First-principles data

SCAN+rVV10 predicts that orthorhombic Fe5CoPd4 in Cmmm, no. 65 has an electronic density of states near the Fermi level (within about 0.2 eV) of 0.647 states/eV per atom, a spin polarization near EF of -63.43 % and a largest atomic spin magnetic moment of 3.174 μ_B.

HSE12s gives tetragonal carbon bisulfide (CS2) in P42/mnm, no. 136 (at 0.5 GPa) a calculated band-gap energy of 3.56 eV.

SevenNet-l3i5 (machine-learned potential) gives cubic HfCo3 in Pm-3m, no. 221 an average volume per atom of 13.0 Å³/atom.

WC predicts that hexagonal TiFeAs in P-62m, no. 189 has an electronic density of states near the Fermi level (within about 0.2 eV) of 0.831 states/eV per atom.

r²SCAN predicts that cubic Nb6AlSb in Pm-3, no. 200 has an average volume per atom of 18.0 Å³/atom.

PET-OMat-S (machine-learned potential) gives tetragonal Nb5CrMn4 in P4/mmm, no. 123 a lowest q = 0 optical phonon frequency ν_opt (minus sign if imaginary) of 56.47 cm^-1.

GGA-PBEsol predicts that orthorhombic CsScTe2 in Ama2, no. 40 has a lowest q = 0 optical phonon frequency ν_opt (minus sign if imaginary) of 22.52 cm^-1.

r²SCAN gives cubic InCo4NiSe8 in F-43m, no. 216 (remark: without LO-TO splitting) an ω_max(Γ) of 282 cm^-1.

MS0 predicts that monoclinic Zr2FeSi2 in C2/m, no. 12 (-0.5% uniaxial strain along [001]) has an electronic density of states near the Fermi level (within about 0.2 eV) of 0.445 states/eV per atom.

GGA-PBEsol gives titanite-type CaGe2O5 in C2/c, no. 15 an average volume per atom of 11.4 Å³/atom. Experimentally, CaGe2O5 (P1) has a volume of 11.28 Å³/atom (diffraction).

OFR2 gives orthorhombic NbV2Ge6 in C222, no. 21 (-2.25% biaxial strain in the (010) plane, other dimensions held) an electronic density of states near the Fermi level (within about 0.2 eV) of 0.508 states/eV per atom.

LDA gives SnHfBr6 in C2/m a formation energy of -1.45 eV per atom.

r²SCAN gives monoclinic Ca2ZrPbO6 in P21/c, no. 14 (on the lattice of Sr2ZrPbO6) an E_onset (α = 10 μm⁻¹) of 2.921 eV, a reflectance (589 nm) of 16.63 %, a real refractive index (589 nm) of 2.377, a k at 589 nm of 0.000, a real refractive index (193 nm) of 2.046 and a k at 193 nm of 1.311.

LAK predicts that cubic PbTi2SiO6 in Fm-3m, no. 225 (at 8 GPa) has an average volume per atom of 11.7 Å³/atom.

LDA predicts that trigonal InAlSb2 in P3m1, no. 156 has a calculated band-gap energy of 0.20 eV.

SCAN+rVV10 gives Sr2CdH6 in I4/mmm a hole conductivity effective mass (directional harmonic mean) of 0.305 m_0.

HSE gives GdOCl in P4/nmm (-1.5% uniaxial strain along [001]) a largest atomic spin magnetic moment of 6.847 μ_B.

r²SCAN predicts that orthorhombic Ti7In in Cmmm, no. 65 (at 3 GPa) has an electronic density of states near the Fermi level (within about 0.2 eV) of 1.198 states/eV per atom.

vdW-DF-cx gives SrNiIn in Pnma a formation energy of -0.19 eV per atom.

r²SCAN predicts that orthorhombic Pt6Pd5Si in Cmmm, no. 65 (on the lattice of Pt6Ni5Si) has an average nearest-neighbor distance of 2.565 angstrom and an average nearest-neighbor distance at the 12-coordinate Pd site of 2.662 angstrom.

r²SCAN gives orthorhombic Ru3Co3Ni2 in Immm, no. 71 (on the lattice of Fe3Co3Ni2) (remark: doubtful) a Hill shear modulus of 68.15 GPa, a Young's modulus (Voigt–Reuss–Hill average) of 189.5 GPa, a Poisson's ratio νH in the Hill approximation of 0.390, a longitudinal wave velocity of the polycrystalline aggregate of 5.845 km s⁻¹, a transverse sound velocity vt of the polycrystalline aggregate of 2.481 km s⁻¹ and an elastic-constant Debye temperature TD of 373.2 K.

PET-OMat-S (machine-learned potential) gives tetragonal Ba2Ni2Pd2Sb3 in I-4m2, no. 119 a formation energy of -0.52 eV per atom.

r²SCAN predicts that SnHfSSe3 in Pm (remark: doubtful: it includes the strain energy of another functional's geometry) has a formation energy of -0.99 eV per atom.

rev-vdW-DF2 gives tetragonal Y2TaNbSi2 in P-4m2, no. 115 an average volume per atom of 20.4 Å³/atom.

r²SCAN predicts that MnPd2 in Cmcm (remark: not the ground state) has an average volume per atom of 15.1 Å³/atom.

M06-2X predicts that tetragonal MgPb2S2Se in I4mm, no. 107 has a calculated band-gap energy of 3.68 eV.

GGA-PBEsol gives CrMoN2 in P4/mmm an electronic density of states near the Fermi level (within about 0.2 eV) of 0.735 states/eV per atom, an avg. Fermi velocity vF of 3.775 10⁵ m/s, a spin polarization near EF of 7.94 % and a largest atomic spin magnetic moment of 2.259 μ_B.

r²SCAN predicts that perovskite yttrium orthoscandate (+1% uniaxial strain along [100]) has an average volume per atom of 12.4 Å³/atom.

AM05 predicts that rhombohedral CaY3Al8 in R3m, no. 160 (-1% biaxial strain in the (0001) plane) has an electronic density of states near the Fermi level (within about 0.4 eV) of 0.543 states/eV per atom.

r²SCAN gives rhombohedral Sc2NbMo3 in R-3m, no. 166 a C33 of 223.8 GPa, a C44 of 37.62 GPa, a Poisson's ratio νH in the Hill approximation of 0.370, a longitudinal wave velocity of the polycrystalline aggregate of 5.515 km s⁻¹, a transverse sound velocity vt of the polycrystalline aggregate of 2.506 km s⁻¹ and an elastic-constant Debye temperature TD of 317.2 K.

r²SCAN gives TiAlO3 in Pnma (+1.5% biaxial strain in the (001) plane) an average volume per atom of 9.1 Å³/atom.

LDA gives trigonal CaMgZn2Al2 in P-3m1, no. 164 an electronic density of states near the Fermi level (within about 0.2 eV) of 0.389 states/eV per atom.